First-principles data

[DFT (PBEsol)] LiAgO2 (space group Pmna): crystallographic density D_x = 5.331 g/cc, average distance from each atom to its closest neighbor = 1.993 Å, lattice parameter along the a axis = 5.339 Å, unit-cell edge length b = 4.702 Å, c-axis lattice parameter = 3.643 Å, ⟨d⟩ from the Li site to its 4 NNs = 2.010 Å
[DFT (r2SCAN)] 2H delafossite AlAuO2: crystallographic density D_x = 9.547 g/cc, average distance from each atom to its closest neighbor = 1.969 Å, lattice parameter along the a axis = 2.900 Å, c-axis lattice parameter = 12.22 Å, ⟨d⟩ from the Al site to its 6 NNs = 1.922 Å
[DFT (r2SCAN)] RhPd3Bi8 (space group No. 12): crystallographic density D_x = 11.55 g/cc, average distance from each atom to its closest neighbor = 2.926 Å, lattice parameter along the a axis = 9.575 Å, unit-cell edge length b = 9.600 Å, c-axis lattice parameter = 6.972 Å, lattice angle β of the conventional cell = 110.1 degrees
[DFT (r2SCAN)] LuLi3As2 (space group No. 164): crystallographic density D_x = 5.699 g/cc, average distance from each atom to its closest neighbor = 2.593 Å, lattice parameter along the a axis = 4.175 Å, c-axis lattice parameter = 6.671 Å, ⟨d⟩ from the Lu site to its 6 NNs = 2.922 Å
[DFT (r2SCAN)] Pd4SO3 (space group I-42m): crystallographic density D_x = 7.534 g/cc, average distance from each atom to its closest neighbor = 2.087 Å, lattice parameter along the a axis = 4.456 Å, c-axis lattice parameter = 11.23 Å, mean bond length at the O site for 4-fold coordination = 2.088 Å, mean bond length at the S site for 4-fold coordination = 2.180 Å
[hybrid DFT (HSE06)] Ga2Si2O7 (space group C2/m): crystallographic density D_x = 4.473 g/cc, average distance from each atom to its closest neighbor = 1.673 Å, lattice parameter along the a axis = 6.262 Å, unit-cell edge length b = 8.087 Å, c-axis lattice parameter = 4.669 Å, lattice angle β of the conventional cell = 105.0 degrees
[DFT (r2SCAN)] SnCdSTe (space group No. 25): crystallographic density D_x = 5.727 g/cc, average distance from each atom to its closest neighbor = 2.733 Å, lattice parameter along the a axis = 4.333 Å, unit-cell edge length b = 5.588 Å, c-axis lattice parameter = 4.680 Å, ⟨d⟩ from the Sn site to its 4 NNs = 2.900 Å
[DFT (r2SCAN)] MoGeC2 (space group P3m1): crystallographic density D_x = 6.472 g/cc, average distance from each atom to its closest neighbor = 1.970 Å, lattice parameter along the a axis = 3.204 Å, c-axis lattice parameter = 11.12 Å, ⟨d⟩ from the Ge site to its 4 NNs = 1.974 Å
[DFT (PBEsol)] BaAgCl6 (space group R-3m): crystallographic density D_x = 3.786 g/cc, average distance from each atom to its closest neighbor = 2.527 Å, lattice parameter along the a axis = 9.473 Å, c-axis lattice parameter = 7.752 Å, mean first-shell distance ⟨R⟩ for the Cl site = 2.445 Å
[DFT (r2SCAN)] AlAg2Ca3 (space group No. 123): crystallographic density D_x = 3.977 g/cc, average distance from each atom to its closest neighbor = 3.188 Å, lattice parameter along the a axis = 3.630 Å, c-axis lattice parameter = 11.50 Å, ⟨d⟩ from the Al site to its 8 NNs = 3.239 Å
[DFT (r2SCAN)] RhAgCdH6 (space group No. 216): crystallographic density D_x = 6.732 g/cc, average distance from each atom to its closest neighbor = 1.822 Å, lattice parameter along the a axis = 6.874 Å, ⟨d⟩ from the Cd site to its 12 NNs = 2.431 Å
[DFT (PBEsol)] hcp Sr: crystallographic density D_x = 2.773 g/cc, average distance from each atom to its closest neighbor = 4.199 Å, lattice parameter along the a axis = 4.199 Å, c-axis lattice parameter = 6.871 Å, ⟨d⟩ from the Sr site to its 12 NNs = 4.202 Å [observed: density 2.55 g/cm³ (hcp, 521 K, X-ray), a = 4.32, c = 7.06 Å (β, hcp)]
[DFT (r2SCAN)] PbHfGe2O8 (space group No. 65): crystallographic density D_x = 8.100 g/cc, average distance from each atom to its closest neighbor = 1.935 Å, lattice parameter along the a axis = 6.564 Å, unit-cell edge length b = 6.666 Å, c-axis lattice parameter = 6.175 Å, ⟨d⟩ from the Pb site to its 6 NNs = 2.152 Å
[DFT (r2SCAN)] AlY3Mg2 (space group No. 164): crystallographic density D_x = 3.644 g/cc, average distance from each atom to its closest neighbor = 3.208 Å, lattice parameter along the a axis = 5.276 Å, c-axis lattice parameter = 6.471 Å, ⟨d⟩ from the Al site to its 8 NNs = 3.218 Å
[DFT (r2SCAN)] CoYH6 (space group No. 166): crystallographic density D_x = 4.348 g/cc, average distance from each atom to its closest neighbor = 1.611 Å, lattice parameter along the a axis = 4.292 Å, c-axis lattice parameter = 11.05 Å, ⟨d⟩ from the Co site to its 6 NNs = 1.502 Å
[DFT (r2SCAN)] SrAg4Sb2 (space group No. 166): crystallographic density D_x = 7.675 g/cc, average distance from each atom to its closest neighbor = 2.898 Å, lattice parameter along the a axis = 4.750 Å, c-axis lattice parameter = 25.34 Å, ⟨d⟩ from the Sb site to its 4 NNs = 2.814 Å [observed: a = 4.74, c = 25.029 Å (295 K, diffraction)]
[DFT (r2SCAN)] NiCu4 (space group No. 12): crystallographic density D_x = 9.290 g/cc, average distance from each atom to its closest neighbor = 2.500 Å, lattice parameter along the a axis = 7.923 Å, unit-cell edge length b = 3.560 Å, c-axis lattice parameter = 5.600 Å, lattice angle β of the conventional cell = 134.9 degrees
[DFT (r2SCAN)] Mg4AuIn (space group I422): crystallographic density D_x = 5.219 g/cc, average distance from each atom to its closest neighbor = 2.874 Å, lattice parameter along the a axis = 6.821 Å, c-axis lattice parameter = 5.594 Å, ⟨d⟩ from the In site to its 10 NNs = 2.889 Å
[DFT (r2SCAN)] AgNi4Sb (space group No. 12): crystallographic density D_x = 9.880 g/cc, average distance from each atom to its closest neighbor = 2.569 Å, lattice parameter along the a axis = 4.460 Å, unit-cell edge length b = 8.063 Å, c-axis lattice parameter = 4.435 Å, lattice angle β of the conventional cell = 101.9 degrees
[DFT (PBEsol)] Pb2ZnSn3S6 (space group C2/m): crystallographic density D_x = 6.109 g/cc, average distance from each atom to its closest neighbor = 2.619 Å, lattice parameter along the a axis = 17.84 Å, unit-cell edge length b = 4.069 Å, c-axis lattice parameter = 8.133 Å, lattice angle β of the conventional cell = 108.7 degrees
[rev-vdW-DF2] AsSeI (space group No. 156): crystallographic density D_x = 5.435 g/cc, average distance from each atom to its closest neighbor = 2.770 Å, lattice parameter along the a axis = 3.906 Å, c-axis lattice parameter = 6.493 Å, ⟨d⟩ from the I site to its 3 NNs = 3.011 Å
[DFT (r2SCAN)] In2Cu (space group No. 123): crystallographic density D_x = 7.692 g/cc, average distance from each atom to its closest neighbor = 2.739 Å, lattice parameter along the a axis = 4.491 Å, c-axis lattice parameter = 3.138 Å, ⟨d⟩ from the Cu site to its 10 NNs = 2.819 Å
[DFT (r2SCAN)] Hf2InAlC (space group P4/mmm): crystallographic density D_x = 10.07 g/cc, average distance from each atom to its closest neighbor = 2.332 Å, lattice parameter along the a axis = 4.561 Å, c-axis lattice parameter = 4.050 Å, ⟨d⟩ from the Hf site to its 2 NNs = 2.281 Å
[DFT (r2SCAN)] IrVNb2 (space group No. 40): crystallographic density D_x = 11.18 g/cc, average distance from each atom to its closest neighbor = 2.575 Å, lattice parameter along the a axis = 5.067 Å, unit-cell edge length b = 7.099 Å, c-axis lattice parameter = 7.085 Å, mean bond length at the Nb site for 14-fold coordination = 2.927 Å
[DFT (r2SCAN)] AgNiY2 (space group No. 38): crystallographic density D_x = 6.396 g/cc, average distance from each atom to its closest neighbor = 2.864 Å, lattice parameter along the a axis = 4.550 Å, unit-cell edge length b = 3.756 Å, c-axis lattice parameter = 10.46 Å, ⟨d⟩ from the Ni site to its 9 NNs = 2.945 Å
[DFT (r2SCAN)] Cu4PtBa (space group No. 187): crystallographic density D_x = 9.451 g/cc, average distance from each atom to its closest neighbor = 2.640 Å, lattice parameter along the a axis = 5.411 Å, c-axis lattice parameter = 4.065 Å, ⟨d⟩ from the Ba site to its 18 NNs = 3.298 Å
[DFT (r2SCAN)] Mo5Ti (space group No. 65): crystallographic density D_x = 9.348 g/cc, average distance from each atom to its closest neighbor = 2.693 Å, lattice parameter along the a axis = 3.150 Å, unit-cell edge length b = 13.38 Å, c-axis lattice parameter = 4.448 Å, ⟨d⟩ from the Ti site to its 8 NNs = 2.745 Å
[DFT (r2SCAN)] Ba4H4IBr3 (space group No. 107): crystallographic density D_x = 4.796 g/cc, average distance from each atom to its closest neighbor = 2.940 Å, lattice parameter along the a axis = 6.511 Å, c-axis lattice parameter = 15.03 Å, ⟨d⟩ from the Br site to its 14 NNs = 3.652 Å
[DFT (r2SCAN)] Ge3N4 (space group No. 220): crystallographic density D_x = 5.755 g/cc, average distance from each atom to its closest neighbor = 1.847 Å, lattice parameter along the a axis = 6.812 Å, minimum distance from Ge to any other atom = 1.847 Å [observed: Ge3N4 (phase not stated): density 5.25 g/cm³ (300 K)]
[DFT (r2SCAN)] Zn4Mg2Se3S2Te (space group No. 1): crystallographic density D_x = 4.321 g/cc, average distance from each atom to its closest neighbor = 2.418 Å, lattice parameter along the a axis = 6.601 Å, unit-cell edge length b = 7.032 Å, c-axis lattice parameter = 7.051 Å, mean bond length at the S site for 4-fold coordination = 2.376 Å
[hybrid DFT (HSE06)] Al2CdSe4 (space group No. 66): crystallographic density D_x = 4.714 g/cc, average distance from each atom to its closest neighbor = 2.490 Å, lattice parameter along the a axis = 6.244 Å, unit-cell edge length b = 10.55 Å, c-axis lattice parameter = 10.31 Å, ⟨d⟩ from the Cd site to its 8 NNs = 3.108 Å [observed: Al2CdSe4 (tetragonal, chalcopyrite type, I-4): density 4.54 g/cm³ (calculated from X-ray cell)]
[DFT (r2SCAN)] NbWTa (space group No. 38): crystallographic density D_x = 14.76 g/cc, average distance from each atom to its closest neighbor = 2.791 Å, lattice parameter along the a axis = 3.237 Å, unit-cell edge length b = 4.618 Å, c-axis lattice parameter = 13.78 Å, ⟨d⟩ from the Nb site to its 8 NNs = 2.820 Å